Compound & Symmetry & System & Method & Result & experiment \\
\hline
monoclinic Au$_3$Fe & C2/m & - & DFT-PBE & volumetric mass density 16.07 g cm⁻³; mean nearest-neighbour distance 2.781 Å; cell parameter a 9.533 Å; b-axis length 2.863 Å; length of lattice vector c 4.993 Å; angle between the a and c axes of the conventional cell 101.3 deg & - \\
monoclinic CdNiTe$_2$ & Cm & - & DFT-PBEsol & volumetric mass density 6.480 g cm⁻³; mean nearest-neighbour distance 2.537 Å; cell parameter a 7.301 Å; b-axis length 4.199 Å; length of lattice vector c 7.548 Å; angle between the a and c axes of the conventional cell 109.2 deg & - \\
rhombohedral CrKSe$_2$ & R3m & - & DFT-PBEsol & volumetric mass density 4.540 g cm⁻³; mean nearest-neighbour distance 2.707 Å; cell parameter a 3.779 Å; length of lattice vector c 22.09 Å; ⟨d⟩ from the Cr site to its 6 NNs 2.544 Å & - \\
ScAl2N3 & P3m1 & - & DFT-PBEsol & volumetric mass density 3.333 g cm⁻³; mean nearest-neighbour distance 1.925 Å; cell parameter a 3.193 Å; length of lattice vector c 7.954 Å; ⟨d⟩ from the Sc site to its 4 NNs 2.047 Å & - \\
Sc2YAlO6 & R3 & - & DFT-PBEsol & volumetric mass density 4.390 g cm⁻³; mean nearest-neighbour distance 1.998 Å; cell parameter a 5.296 Å; length of lattice vector c 14.10 Å; ⟨d⟩ from the Y site to its 6 NNs 2.267 Å & - \\
trigonal CN$_2$Zr$_3$ & P$\bar{3}$m1 & - & DFT-PBEsol & volumetric mass density 7.152 g cm⁻³; mean nearest-neighbour distance 2.292 Å; cell parameter a 3.253 Å; length of lattice vector c 15.89 Å; ⟨d⟩ from the Zr site to its 6 NNs 2.298 Å & - \\
molybdenum & - & - & DFT-PBE & volumetric mass density 10.08 g cm⁻³; mean nearest-neighbour distance 2.738 Å; cell parameter a 3.162 Å; ⟨d⟩ from the Mo site to its 8 NNs 2.738 Å & density = 10.2 g/cm³ (cubic), a = 3.15 Å (bcc, 298 K) \\
trigonal LAO & P3m1 & - & DFT-PBE & volumetric mass density 5.527 g cm⁻³; mean nearest-neighbour distance 2.123 Å; cell parameter a 3.764 Å; length of lattice vector c 15.71 Å; mean distance between the Al site and its first-shell neighbors 2.094 Å & LaAlO3 (pseudocubic perovskite, R-3c): density = 6.51 g/cm³ (single crystal, 298 K) \\
Cu3Au-type Pt$_3$Sc & - & - & DFT-PBEsol & volumetric mass density 16.95 g cm⁻³; mean nearest-neighbour distance 2.795 Å; cell parameter a 3.953 Å; ⟨d⟩ from the Sc site to its 12 NNs 2.795 Å & a = 3.958 Å (diffraction) \\
ZnGeN2 & P-6m2 & - & PBE+D3(BJ) & volumetric mass density 5.337 g cm⁻³; mean nearest-neighbour distance 1.881 Å; cell parameter a 3.259 Å; length of lattice vector c 5.617 Å; ⟨d⟩ from the Ge site to its 3 NNs 1.881 Å & - \\
monoclinic zirconium germanate & P2$_1$/c & - & DFT-PBE & volumetric mass density 5.556 g cm⁻³; mean nearest-neighbour distance 1.947 Å; cell parameter a 5.583 Å; b-axis length 4.708 Å; length of lattice vector c 5.564 Å; angle between the a and c axes of the conventional cell 111.3 deg & - \\
A15 triniobium tin & Pm$\bar{3}$n & - & DFT-PBE & volumetric mass density 8.778 g cm⁻³; mean nearest-neighbour distance 2.737 Å; cell parameter a 5.318 Å; ⟨d⟩ from the Sn site to its 12 NNs 2.973 Å & density = 8.92 g/cm³, a = 5.287 Å (explosively synthesised, disordered, traces of unreacted elements) \\
orthorhombic Hf$_3$Si$_8$Ta & C222 & - & DFT-r2SCAN & volumetric mass density 8.387 g cm⁻³; mean nearest-neighbour distance 2.591 Å; cell parameter a 8.511 Å; b-axis length 8.788 Å; length of lattice vector c 4.982 Å; ⟨d⟩ from the Hf site to its 10 NNs 2.781 Å & - \\
trigonal As$_2$GaIn & P3m1 & - & DFT-PBEsol & volumetric mass density 5.455 g cm⁻³; mean nearest-neighbour distance 2.503 Å; cell parameter a 4.142 Å; length of lattice vector c 6.850 Å; ⟨d⟩ from the As site to its 4 NNs 2.549 Å & - \\
orthorhombic bismuth(III) phosphate & Cmmm & - & DFT-PBE & volumetric mass density 7.048 g cm⁻³; mean nearest-neighbour distance 1.829 Å; cell parameter a 6.912 Å; b-axis length 7.087 Å; length of lattice vector c 2.924 Å; ⟨d⟩ from the P site to its 6 NNs 1.788 Å & BiPO4 (P21/m): density = 6.323 g/cm³ \\
trigonal Se$_3$TeW$_2$ & P$\bar{3}$m1 & - & rev-vdW-DF2 & volumetric mass density 9.313 g cm⁻³; mean nearest-neighbour distance 2.582 Å; cell parameter a 3.359 Å; length of lattice vector c 26.72 Å & - \\
Ba3Al2HfO8 & Cm & - & DFT-PBEsol & volumetric mass density 6.951 g cm⁻³; mean nearest-neighbour distance 2.045 Å; cell parameter a 13.82 Å; b-axis length 3.739 Å; length of lattice vector c 7.443 Å; angle between the a and c axes of the conventional cell 106.3 deg & - \\
TiSiO4 & F-43m & - & DFT-PBEsol & volumetric mass density 1.880 g cm⁻³; mean nearest-neighbour distance 1.655 Å; cell parameter a 7.908 Å; ⟨d⟩ from the Ti site to its 4 NNs 1.797 Å & - \\
monoclinic GeHf$_2$O$_8$Zr & C2/m & - & DFT-PBEsol & volumetric mass density 8.593 g cm⁻³; mean nearest-neighbour distance 2.032 Å; cell parameter a 12.38 Å; b-axis length 3.459 Å; length of lattice vector c 5.915 Å; angle between the a and c axes of the conventional cell 98.08 deg & - \\
orthorhombic KO$_6$ScZr$_2$ & Pmm2 & - & DFT-PBE & volumetric mass density 4.052 g cm⁻³; mean nearest-neighbour distance 2.087 Å; cell parameter a 3.687 Å; b-axis length 7.979 Å; length of lattice vector c 5.050 Å; ⟨d⟩ from the Zr site to its 5 NNs 2.043 Å & - \\
cubic Al$_2$NV$_3$ & P4$_1$32 & +1% biaxial strain in the (001) plane & DFT-r2SCAN & volumetric mass density 5.051 g cm⁻³; mean nearest-neighbour distance 2.193 Å; minimum first-shell distance around Al 2.451 Å; distance from aluminum to the furthest atom in its first coordination sphere 2.844 Å; out-of-plane strain normal to (001) -0.665 % & - \\
rhombohedral CoNiO$_2$ & R$\bar{3}$m & - & DFT-PBEsol & volumetric mass density 6.671 g cm⁻³; mean nearest-neighbour distance 1.820 Å; cell parameter a 2.780 Å; length of lattice vector c 16.69 Å; ⟨d⟩ from the Ni site to its 2 NNs 1.800 Å & - \\
PdAuPb4Sb4 & C222 & - & DFT-PBEsol & volumetric mass density 10.20 g cm⁻³; mean nearest-neighbour distance 2.847 Å; cell parameter a 6.601 Å; b-axis length 11.98 Å; length of lattice vector c 6.672 Å; ⟨d⟩ from the Pb site to its 4 NNs 3.032 Å & - \\
Rb2TeCl3Br3 & R3m & - & DFT-PBEsol & volumetric mass density 3.728 g cm⁻³; mean nearest-neighbour distance 2.844 Å; cell parameter a 7.428 Å; length of lattice vector c 18.03 Å; ⟨d⟩ from the Rb site to its 12 NNs 3.703 Å & - \\
Sn2GePb & Pmm2 & - & DFT-PBEsol & volumetric mass density 6.469 g cm⁻³; mean nearest-neighbour distance 2.740 Å; cell parameter a 4.508 Å; b-axis length 4.558 Å; length of lattice vector c 6.463 Å; ⟨d⟩ from the Pb site to its 4 NNs 2.813 Å & - \\
rock-salt lead(II) telluride & - & - & DFT-PBEsol & volumetric mass density 8.346 g cm⁻³; mean nearest-neighbour distance 3.217 Å; cell parameter a 6.435 Å; ⟨d⟩ from the Pb site to its 6 NNs 3.217 Å & density = 8.219 g/cm³ (NaCl-type), a = 6.46 Å (cubic, 298 K) \\
triclinic H$_3$NaOW & P$\bar{1}$ & - & DFT-PBE & volumetric mass density 5.698 g cm⁻³; mean nearest-neighbour distance 1.907 Å; cell parameter a 4.778 Å; b-axis length 5.009 Å; length of lattice vector c 5.720 Å; ⟨d⟩ from the W site to its 6 NNs 1.863 Å & - \\
C15 HfV$_2$ & - & +2% biaxial strain in the (001) plane & DFT-PBEsol & volumetric mass density 9.840 g cm⁻³; mean nearest-neighbour distance 2.666 Å; minimum first-shell distance around V 2.537 Å; distance from vanadium to the furthest atom in its first coordination sphere 2.603 Å; out-of-plane strain normal to (001) -3.213 % & unstrained HfV2 (Laves C15, Fd-3m): density = 9.3 g/cm³ \\
InGaAsP & Pmm2 & - & DFT-PBEsol & volumetric mass density 5.033 g cm⁻³; mean nearest-neighbour distance 2.450 Å; cell parameter a 4.051 Å; b-axis length 4.079 Å; length of lattice vector c 5.799 Å; ⟨d⟩ from the P site to its 4 NNs 2.469 Å & - \\
Ta3CP2 & Amm2 & - & DFT-r2SCAN & volumetric mass density 10.79 g cm⁻³; mean nearest-neighbour distance 2.258 Å; cell parameter a 6.463 Å; b-axis length 10.10 Å; length of lattice vector c 5.820 Å; ⟨d⟩ from the P site to its 5 NNs 2.484 Å & - \\
orthorhombic Mg$_7$Se$_6$Te$_2$Zn & Amm2 & - & DFT-PBEsol & volumetric mass density 3.674 g cm⁻³; mean nearest-neighbour distance 2.570 Å; cell parameter a 4.253 Å; b-axis length 17.13 Å; length of lattice vector c 11.97 Å; ⟨d⟩ from the Zn site to its 4 NNs 2.485 Å & - \\
trigonal CdTe$_2$Zn & P3m1 & - & DFT-PBEsol & volumetric mass density 5.785 g cm⁻³; mean nearest-neighbour distance 2.693 Å; cell parameter a 4.430 Å; length of lattice vector c 14.62 Å; ⟨d⟩ from the Te site to its 4 NNs 2.725 Å & - \\